Calculated properties

Calculations on cadmium germanium arsenide (space group P-4m2, no. 115) with PET-OMAD-S (machine-learned potential) (remark: without LO-TO splitting) yield a highest zone-center phonon frequency of 261 cm⁻¹. In experiments on CdGeAs2 (I-42d), the highest zone-centre phonon is 274 cm⁻¹ (at room temperature, by Raman scattering, on a slice of an ingot). With DFT (LDA), we obtain for LiNaKP (space group R3m, no. 160) (remark: doubtful: the gap is so narrow that the bands may be inverted) a mean electron effective mass of 0.10 electron masses. Calculations on Nb2TaHfN4 (space group P4mm, no. 99) with DFT-r2SCAN yield a calculated band gap of 0.00 eV. Calculations on TaTi2MoCo2 (space group Fmm2) with DFT-HSE06 yield a formation energy of 0.01 eV per atom. Calculations on LiScSe2 (space group P-3m1, no. 164) with DFT-PBEsol yield an elastic Debye temperature of 340.2 K. Calculations on ordered Sn0.5Ge0.5Pb3 (space group P3m1, no. 156) with DFT-PBEsol yield a volume of 37.9 Å³ per atom. Calculations on CuPtSb2 (space group P-3m1, no. 164) with DFT (LDA) yield a density of states within about 0.2 eV of the Fermi level of 0.350 states/eV per atom and a mean Fermi velocity of 7.697 10⁵ m/s. With MS2, we obtain for MgSrO2 (space group P4/nmm, no. 129) (remark: doubtful) a hole mass (harmonic mean over directions) of 1.456 m_e. Calculations on Al2Ga3N4As (space group R3m, no. 160) with SevenNet-l3i5 (machine-learned potential) (remark: doubtful: it relaxed to a cell whose proportions differ from the given one's by over 8%; without LO-TO splitting) yield a highest zone-center phonon frequency of 732 cm⁻¹. With DFT (LDA), we obtain for tetragonal perovskite potassium niobate (under uniaxial strain of -3% in the [001] direction) (remark: doubtful) a volume of 12.2 Å³ per atom. When unstrained KNbO3 (P4mm) is measured, the volume is 12.98 Å³/atom (diffraction). With DFT-r2SCAN, we obtain for AlGaZnTa (space group I-4m2, no. 119) a lattice constant a of 3.761 Å, a lattice constant c of 8.699 Å, a density of 9.257 g/cm³ and a mean distance to the nearest neighbour of 2.660 Å. With DFT-HSE06, we obtain for B4PSb3 (space group R3m, no. 160) a calculated band gap of 1.06 eV. With DFT-HSE06, we obtain for chalcopyrite silver indium telluride (at 2 GPa) a calculated band gap of 1.09 eV. As measured, AgInTe2 (I-42d) at ambient pressure has a band gap of 0.99 eV (300 K, indirect, absorption). Calculations on ordered VSe0.75S1.25 (space group Cm, no. 8) with rev-vdW-DF2 (remark: doubtful: it includes the strain energy of another functional's geometry) yield an energy of mixing from VSe2 and VS2 in the R-3m structure of 3.477 meV/atom. Calculations on ZnSr2O3 (space group Pnma, no. 62) ((100) biaxial strain, ε = +1%) with DFT-r2SCAN yield a lattice constant a of 7.162 Å, a lattice constant b of 3.520 Å, a lattice constant c of 14.06 Å, a density of 5.409 g/cm³, a mean distance to the nearest neighbour of 2.166 Å and a shortest distance from O to its first shell of neighbours of 1.957 Å. With DFT (LDA), we obtain for ordered In0.75Ga0.25P0.75As0.25 (space group Pm, no. 6) ((001) biaxial strain, ε = -1.5%) a volume of 23.6 Å³ per atom. Calculations on ordered Hf0.5Zr0.5GeO4 (space group I-4m2, no. 119) ((100) biaxial strain, ε = +1.6%) with DFT-HSE06 yield a calculated band gap of 6.06 eV. Calculations on Cu2TaMg (space group Fm-3m, no. 225) with BEEF-vdW yield a density of states within about 0.2 eV of the Fermi level of 0.514 states/eV per atom, a mean Fermi velocity of 4.668 10⁵ m/s, a shear modulus (Hill average) of 57.87 GPa, a Young's modulus (Hill average) of 150.3 GPa, an elastic constant C11 of 167.3 GPa and an elastic constant C12 of 103.0 GPa. Calculations on W5Ti3 (space group Cmmm, no. 65) with DFT-r2SCAN yield a volume of 15.8 Å³ per atom. With DFT-PBEsol, we obtain for AgPtMg2 (space group Cmmm, no. 65) (remark: doubtful: it relaxed to a cell whose proportions differ from the given one's by over 8%) a bulk modulus of 102 GPa. With DFT-PBEsol, we obtain for ε-FeSi (space group P213) (remark: doubtful: the gap is so narrow that the bands may be crossed or inverted) a calculated band gap of 0.13 eV. In the lab, FeSi (P213) shows a band gap of 0.04 eV (approximate, correlated semiconductor, low-temperature gap). With DFT-PBEsol, we obtain for InFe2MoN (space group P4/mmm, no. 123) a calculated band gap of 0.00 eV. Calculations on weberite-type La3TaO7 (space group Cmcm) (-1% uniaxial strain along [100]) with DFT-r2SCAN yield a volume of 15.0 Å³ per atom. Calculations on ordered Sr0.5Ca0.5Ag (space group Fm-3m, no. 225) with DFT-PBEsol yield an elastic constant C44 of 18.14 GPa, a Drude plasma energy (mean over directions) of 5.658 eV, a resistivity times mean free path, ρλ (mean over directions) of 10.70 10⁻¹⁶ Ω m², a Poisson's ratio (Hill average) of 0.308, a longitudinal speed of sound in a polycrystal of 3.290 km/s and a transverse speed of sound in a polycrystal of 1.732 km/s.